At the HSE06 level, radium neodymium bismuth oxide (Ra2NdBiO6) (C2/m, #12) (remark: 4f levels left out) shows a theoretical minimum vertical gap between the valence and conduction bands of 3.89 eV. At the PBE level, Li2IrAl (F-43m) shows a theoretical energy gap of 0.00 eV. At the PBE level, rhodium germanide (Rh2Ge) (Pnma, #62) shows an E_f of -0.45 eV atom⁻¹. When SrI2 (Pnma) is measured, the volume is 42.38 Å³/atom (diffraction). According to vdW-DF3-opt2, strontium iodide (SrI2) (Pnma, #62) has a mean atomic volume of 41.6 Å³ per atom. According to HSE06, HSi2O3F (C2, #5) has a theoretical energy gap of 8.15 eV. At the r²SCAN+rVV10 level, cesium chromium iodide (CsCrI3) (Pbcn, #60) shows an E_f of -1.09 eV atom⁻¹. At the r²SCAN+rVV10 level, BiZnO2I (P4mm) shows a mean atomic volume of 20.3 Å³ per atom. According to HSE06, Cs2Zn3S4 (P42/mcm) has a theoretical energy gap of 3.41 eV. At the PBEsol+DMFT at 600 K, paramagnetic level, strontium nickel ruthenium oxide (Sr2NiRuO6) (I4/m, #87) (double counting: following, kelvin: 600) shows a DMFT band gap in the paramagnetic phase of 0.0 eV, a maximum persistent local moment μ_loc (one Cartesian component, paramagnetic DMFT) of 1.7 μ_B and a largest instantaneous local magnetic moment along one axis from DMFT of 2.20 μ_B. At the r²SCAN level, Li8O(BO3)2 (P-1, #2) shows an E_f of -2.27 eV atom⁻¹. According to LDA, Ti4NbOs2Cu (P4/mmm) has an E_f of -0.37 eV atom⁻¹. According to r²SCANh, chromium molybdenum oxide (CrMoO3) (R-3, #148) has a magnetic moment per atom of 0.00 μB per atom. According to HSE06, gamma-P3N5 has a theoretical minimum vertical gap between the valence and conduction bands of 4.02 eV. At the r²SCAN+D4 level, SiI2Br (C2/m) shows a mean atomic volume of 40.2 Å³ per atom. According to HSE06, thorium vanadium oxide (ThVO4) (I41/amd, #141) has a theoretical energy gap of 2.49 eV. According to r²SCAN, intermetallic SnBi2 (R3m, #160) has a minimum plasma frequency over all directions of 0.46 eV, an ωp (maximum over directions) of 1.27 eV, an rms group velocity of electrons at the Fermi energy of 4.09 10⁵ m/s, a ρλ product of 195.7 10⁻¹⁶ Ω m², a best-axis ρλ product of 144.2 10⁻¹⁶ Ω m² and a ρ × λ (worst-case axis) of 684.4 10⁻¹⁶ Ω m². According to HSE06, thallium silver fluoride (TlAgF6) (P-1, #2) has a theoretical energy gap of 2.82 eV. According to r²SCAN, YScPd (P-62m) has a density ρ of 5.77 g/cm3, a decomposition energy ΔEd (compound minus competing phases) of 21 meV atom⁻¹, a cohesive energy of 4.72 eV atom⁻¹ and an electronic DOS g(EF) of 1.12 per eV per atom. According to r²SCAN+U, cobalt iron tin oxide (CoFe2SnO6) (R3, #146) has a theoretical minimum vertical gap between the valence and conduction bands of 2.27 eV. At the r²SCAN+U level, rubidium chromium fluoride (RbCr2F6) (C2/m, #12) shows a theoretical minimum vertical gap between the valence and conduction bands of 0.93 eV. At the r²SCAN level, intermetallic ThZrFe4 (F-43m, #216) shows a magnetic moment per atom of 1.23 μB per atom. Measurements on TlBO2 (P41) find a volume of 15.91 Å³/atom (diffraction). According to r²SCAN, TlBO2 (P21, #4) has a mean atomic volume of 17.4 Å³ per atom. At the r²SCAN level, rhodium niobium oxide (RhNbO4) (P21, #4) shows a magnetic moment per atom of 0.00 μB per atom. At the r²SCAN level, RbVF3 (P63/mmc) shows a density ρ of 3.96 g/cm3, a decomposition energy ΔEd (compound minus competing phases) of 75 meV atom⁻¹ and a cohesive energy of 4.63 eV atom⁻¹. According to r²SCAN, Lu2MnPt2 (C2/c) has a mean atomic volume of 19.9 Å³ per atom. At the r²SCAN level, KPbO2F (P4/mbm, #127) shows an E_f of -1.64 eV atom⁻¹. At the r²SCAN level, sodium rhodium phosphide (Na2RhP) (P4/nmm, #129) shows a mean atomic volume of 23.3 Å³ per atom. At the r²SCAN disordered spins, mean field level, iron titanium oxide (Fe5Ti3O12) (P1, #1) (transition: Curie) shows a mean-field Curie temperature from disordered local moments of 545 K. According to r²SCAN+rVV10, Cs2MgFe(CN)6 (Fm-3m) has an E_f of -0.43 eV atom⁻¹. At the HSE06 level, NaLi2PO4 (I-42m) shows a theoretical energy gap of 7.37 eV. At the r²SCAN+U level, sodium samarium vanadium oxide (NaSmVO4) (P-421m, #113) (remark: 4f levels left out) shows a theoretical energy gap of 1.34 eV. According to HSE06, Cs2Ta3I5Br4 (C2/m) has a theoretical minimum vertical gap between the valence and conduction bands of 1.77 eV and a theoretical electronic band gap Eg with SOC included of 1.65 eV.